First-principles data

PBE run on TiHfCo2Si2 (P21/m, no. 11) finished: calculated density = 8.056 g cm⁻³, ⟨dNN⟩ = 2.417 Å, unit-cell edge length a = 6.248 Å, b-axis length = 3.774 Å, c lattice constant = 7.000 Å, conventional unit cell angle β = 90.67 degrees
r2SCAN+D3(BJ) run on Al2TeSe, ultrathin sheet (remark: doubtful) finished: ionization potential (IP) = 5.56 eV
PW91 run on TiNbGe2Si2 (F222, no. 22) finished: average DOS within approximately ±0.2 eV of the Fermi level = 0.301 states/eV per atom
PBE run on Zr5SiN8 (R-3m, no. 166) finished: calculated density = 5.493 g cm⁻³, ⟨dNN⟩ = 2.056 Å, unit-cell edge length a = 6.432 Å, c lattice constant = 15.10 Å, average Zr-site bond length (first coordination sphere) = 2.170 Å
r²SCAN run on SnMgSiGeN4 (Cm, no. 8), (001) plane strained biaxially by -1% finished: strain-induced change in total energy = 2.410 meV atom⁻¹, mean biaxial stress (tension positive) = -2.813 GPa
PBEsol run on Hf3TiSSe7, sheet, +2% biaxial strain in its plane finished: strain-induced change in total energy = 7.848 meV atom⁻¹, mean in-plane 2D stress (positive = tensile) = 1.599 N/m
PBE run on TaW2Mo3C6 (P3m1), +0.75% biaxial strain in the (0001) plane finished: average DOS within approximately ±0.4 eV of the Fermi level = 0.296 states/eV per atom, strain-induced change in total energy = 2.872 meV atom⁻¹, mean biaxial stress (tension positive) = 5.612 GPa
PBE run on BaCeNCl3 (Ima2, no. 46), (001) plane strained biaxially by +3.6% finished: cell volume per atom = 28.2 Å³ per atom
r²SCAN run on HfTiC2 (P4/mmm, no. 123) finished: average DOS within approximately ±0.2 eV of the Fermi level = 0.123 states/eV per atom
LDA run on Ru3HgC (Pm-3m, no. 221) (remark: doubtful) finished: formation enthalpy = 0.36 eV atom⁻¹
PBEsol run on lithium iron(II) phosphate (Pnma, no. 62) finished: cell volume per atom = 10.2 Å³ per atom; vs experiment: volume 10.39 Å³/atom (293 K, diffraction)
LDA run on HfZr2VS8 (P3m1) (remark: doubtful: it includes the strain energy of another functional's geometry) finished: formation enthalpy = -1.46 eV atom⁻¹
PBE run on TiGe2O6 (C2, no. 5), (010) plane strained biaxially by -1% finished: unit-cell edge length a = 9.567 Å, b-axis length = 5.126 Å, c lattice constant = 5.817 Å, calculated density = 3.367 g cm⁻³, ⟨dNN⟩ = 1.766 Å, minimum first-shell coordination distance d_min of Ge = 1.752 Å
PBEsol run on InGaSe2, ultrathin sheet, ε_biax = +0.75% in plane finished: calculated minimum direct band gap = 1.334 eV
PBE run on In3AlN4 (R3m, no. 160), (0001) plane strained biaxially by +1.6% finished: cell volume per atom = 15.0 Å³ per atom
LDA run on Sr2HfZrO6 (P4/mbm) finished: formation enthalpy = -3.92 eV atom⁻¹
PBEsol run on ScZn2Se3F (P-6m2, no. 187), at a pressure of 2 GPa finished: cell volume per atom = 16.7 Å³ per atom
MACE-MPA-0 (machine-learned potential) run on indium orthoarsenate (P3121, no. 152) finished: elastic constant C44 = 14.88 GPa, Poisson's ratio (Voigt–Reuss–Hill average) = 0.232, longitudinal sound velocity vl (polycrystalline) = 2.995 km/s, shear sound speed (polycrystalline) = 1.768 km/s, Debye temperature ΘD from the average sound velocity = 225.3 K
LDA run on cubic perovskite cadmium metatitanate (remark: doubtful: it includes the strain energy of another functional's geometry) finished: total energy with respect to the R-3 structure = 203.9 meV atom⁻¹
LDA run on ZnTiWO6 (Cm, no. 8), uniaxial [100] strain of +1% finished: strain-induced change in total energy = 0.554 meV atom⁻¹, uniaxial stress σ (positive in tension) = 1.572 GPa
LDA run on moly disulfide, ultrathin sheet, +1.6% in-plane uniaxial strain perpendicular to the shortest lattice vector, other dimensions fixed finished: EA = 4.36 eV
vdW-DF-C09 run on LiBiMoO6 (Imma, no. 74) finished: me* = 1.05 m_0
HSE06@PBE run on tin(IV) oxide (P6222, no. 180) finished: calculated band-gap energy = 3.62 eV; vs experiment: SnO2 (phase not stated): band gap 3.6 eV (macroscopic bulk)
PET-OMat-S (machine-learned potential) run on AuTe2I (Pmma, no. 51), uniaxial [010] strain of -0.8% finished: strain-induced change in total energy = 0.484 meV atom⁻¹, uniaxial stress σ (positive in tension) = -0.592 GPa